Calculated properties

LDA gives TaAuLiBr$_6$ [R3, rhombohedral] (using the LiAuTaCl$_6$ cell parameters) a density of states within about 0.2 eV of the Fermi energy of 0.597 states/eV per atom.
PET-MAD-S 1.6 (machine-learned potential) gives WNbCN [P4/mmm] (on the lattice of TiNbCN) an elastic stiffness coefficient c$_{11}$ of 349.0 GPa, an elastic stiffness coefficient c$_{12}$ of 358.1 GPa, an elastic stiffness coefficient c$_{13}$ of 147.8 GPa, an elastic stiffness coefficient c$_{33}$ of 615.4 GPa and an elastic stiffness coefficient c$_{44}$ of 34.48 GPa.
PET-OMAD-S (machine-learned potential) gives SiTi [I$\bar{4}$m2, tetragonal] an atomic volume of 15 A^3/atom.
HSE06 gives ZrSiO$_4$ [P4/nbm, tetragonal] a calculated min. direct gap of 5.312 eV.
vdW-DF-cx gives HfC [Fm$\bar{3}$m, cubic] (using the TaC cell parameters) a calculated bandgap energy of 0.0 eV.
LDA gives Nb$_2$O$_5$ [Pmmn, orthorhombic] a calculated bandgap energy of 2.2 eV. In experiments on Nb2O5 (phase not stated), the band gap is 3.4 eV (n-type).
PET-OMAD-S (machine-learned potential) gives Ti$_3$Hf [P4/mmm, tetragonal] (applied [110]–[001] shear of +4.5%) (remark: without LO-TO splitting) a top zone-centre optical mode of 226 1/cm.
PBE+D3(BJ) gives MgCdAsCl [P3m1, trigonal] a calculated bandgap energy of 0.0 eV.
PBEsol gives an ultrathin sheet of Bi$_3$SbTe$_6$ (+3% in-plane biaxial strain) (remark: doubtful) a direction-averaged hole mass m$_h$ (harmonic mean) of 0.486 m0.
PBEsol gives GaIn$_3$PAs$_3$ [R3m, rhombohedral] (+3% uniaxial deformation along [11$\bar{2}$0], cell otherwise fixed) a strain energy E$_s$ of 6.438 meV per atom and a uniaxial tensile stress (negative in compression) of 2.793 GPa.
PBEsol predicts that PdTiSi$_2$ [Pmn2$_1$, orthorhombic] (+0.5% [001] uniaxial strain) has an atomic volume of 14 A^3/atom.
PET-OMAD-S (machine-learned potential) gives a sheet of TaWMoS6 (+1.2% biaxial strain in its plane) a lowest q = 0 optical phonon frequency ν$_{opt}$ (minus sign if imaginary) of 89.11 1/cm.
r²SCAN+rVV10 predicts that TiZrSr$_2$O$_6$ [Amm2, orthorhombic] (remark: doubtful) has a direction-averaged hole mass m$_h$ (harmonic mean) of 1.371 m0.
SCAN gives an ultrathin sheet of SiPS$_3$ a calculated bandgap energy of 1.7 eV.
PET-MAD-S 1.6 (machine-learned potential) predicts that rhombohedral TiBaO$_3$ (-1% [0001] uniaxial strain) has an atomic volume of 13 A^3/atom. In the lab, unstrained TiBaO3 (R3m) shows a volume of 12.84 Å³/atom (diffraction).
PBE gives CaBaF$_4$ [R$\bar{3}$m, rhombohedral] (ε$_{biax}$ = +1% in the (0001) plane) an out-of-plane strain normal to (0001) of -0.878 %.